Calculated properties

GFN1-xTB (tight binding) predicts that SbB5N6 (R32) (on the lattice of AlB5N6) has a calculated band gap of 0.0 eV. HSE06 hybrid DFT predicts that rhombohedral ordered Sc₀.₅Ga₀.₅N (No. 166) has a calculated band gap of 2.7 eV. LAK gives HfZrN2 (P4/mmm) (+1.6% biaxial strain in the (001) plane) a calculated band gap of 0.0 eV. GW (G₀W₀@PBE) gives h-boron nitride (No. 194) (+1.2% [11̄00] uniaxial strain) a calculated band gap of 5.0 eV. Measurements on unstrained BN (hexagonal, P63/mmc) find a band gap of 6.4 eV (approximate). HSE06@PBE gives a sheet of WS2 a calculated band gap of 2.6 eV. DFT (PBE) predicts that rhombohedral Li₄AgF₅ (No. 166) (+3% equibiaxial strain in (0001), other strain components zero) has a calculated band gap of 2.1 eV. HSE06 hybrid DFT gives rhombohedral La₂ScAlO₆ (No. 148) a calculated band gap of 6.2 eV. DFT-LDA predicts that TlInS2-III (P63/mmc) has a calculated band gap of 0.0 eV. Experiment gives TlInS2 (C2/c) a band gap of 2.2 eV (indirect). r2SCAN meta-GGA predicts that tetragonal Sc₂V₂GeSi (No. 99) (+2% [100] uniaxial strain) has a calculated band gap of 0.0 eV. DFT-LDA predicts that tetragonal BFO (+4.5% (001) biaxial strain) has a calculated band gap of 0.3 eV. PBE0@PBE gives monoclinic Ga₇AlP₃As₅ (No. 8) a calculated band gap of 2.4 eV. DFT (PBEsol) predicts that orthorhombic Ag₂ZnSnTe₄ (No. 40) has a calculated band gap of 0.0 eV. PBE+D3(BJ) gives wurtzite AlN (P63mc) a calculated band gap of 4.5 eV. As measured, AlN (P63mc) has a band gap of 6.2 eV (2H, direct). HSE06@PBE predicts that rhombohedral GaAlAsSb (No. 160) has a calculated band gap of 0.8 eV. PBE0@PBE gives LiNaClBr (R3m) a calculated band gap of 6.4 eV. r2SCAN meta-GGA predicts that hexagonal ordered Pt₂Si₀.₂₅Ge₀.₇₅ (No. 187) (under an applied pressure of 2.5 GPa) has a calculated band gap of 0.0 eV. DFT-LDA gives tetragonal scandium tantalate (No. 115) (under an applied pressure of 1.5 GPa) a calculated band gap of 2.4 eV. PBE0@PBE predicts that beta-silicon nitride (No. 176) has a calculated band gap of 6.5 eV. When Si3N4 (c (cubic), Fd-3m) is measured, the band gap is 4.8 eV. HSE06 hybrid DFT predicts that monoclinic SnSi₂GeO₈ (No. 5) (+2.4% [010] uniaxial strain) has a calculated band gap of 5.3 eV. DFT-LDA predicts that Si3C2Ge (Imm2) (-3% biaxial strain in the (001) plane) has a calculated band gap of 0.0 eV. HSE06@PBE gives tetragonal K₃Ta₂NbO₉ (No. 123) (+2% equibiaxial strain in (110), other strain components zero) a calculated band gap of 3.4 eV. HSE06 hybrid DFT gives monoclinic ordered Zr₀.₅Ti₀.₅O₂ (No. 13) (-1% (010) biaxial strain) a calculated band gap of 4.4 eV. Experiment gives unstrained Zr0.5Ti0.5O2 (alloy, Pbcn) a band gap of 3.65 eV (diffuse reflectance at room temperature). AM05 gives monoclinic Mg₂CdZnO₄ (No. 6) (+1.6% (001) biaxial strain) a calculated band gap of 1.3 eV. HSE06 hybrid DFT predicts that tetragonal ordered Cd₀.₈Zn₀.₂Se (No. 119) has a calculated band gap of 1.6 eV. B3LYP predicts that CdI2-type hafnium diselenide has a calculated band gap of 1.7 eV. In the lab, it shows a band gap of 1.1 eV. HSE06 hybrid DFT predicts that MnSbTe3 (C2/m) has a calculated band gap of 0.0 eV. HSE06@PBE gives tetragonal ordered Ge₀.₂Si₀.₈C (No. 82) (fixed SnSi₄C₅ cell) a calculated band gap of 2.4 eV. HSE06@PBE predicts that orthorhombic Al₃PAs₂ (No. 44) (-0.5% [010] uniaxial strain) has a calculated band gap of 2.1 eV. HSE06 hybrid DFT gives HfGeO4 (P-4m2) a calculated band gap of 2.8 eV. DFT (PBE) gives orthorhombic germanium oxide (No. 56) (+4.5% (001) biaxial strain) a calculated band gap of 2.4 eV. In the lab, unstrained GeO2 (rutile, P42/mnm) shows a band gap of 4.68 eV (10 K, optical absorption). DFT (PBE) predicts that monoclinic TiTa₅Ru₆ (No. 10) (under an applied pressure of 6 GPa) has a calculated band gap of 0.0 eV. PBE0 predicts that monoclinic HfSiN₂O (No. 8) has a calculated band gap of 5.2 eV.